NiAs-type niobium monosulfide (P6₃/mmc) / DFT-LDA / volume per atom: 14.8 A^3/atom [experiment: volume 15.42 Å³/atom (diffraction)]
monoclinic CdHg₃Pb₂Si₂P₈ (C2) / DFT (r2SCAN) / volume per atom: 24.1 A^3/atom
IrSeBr (Pmmn), at 3 GPa / HSE06+D3(BJ) / volume per atom: 20.7 A^3/atom
tetragonal Ni₅TlAs (P4/mmm) / DFT (r2SCAN) / volume per atom: 13.1 A^3/atom
SrTa2O6 (P-31m), -1.2% biaxial strain in the (10-10) plane / MS0 / volume per atom: 14.3 A^3/atom [experiment: unstrained SrTa2O6 (Pnma): volume 13.12 Å³/atom (diffraction)]
Nb7Sn (I4/mmm) / hybrid DFT (HSE06) / volume per atom: 18.3 A^3/atom
rhombohedral ZnIrF₆ (R3̄) / DFT-LDA / volume per atom: 10.9 A^3/atom
cubic Ni₇Si (Fm3̄m) / DFT (PBEsol) / volume per atom: 10.4 A^3/atom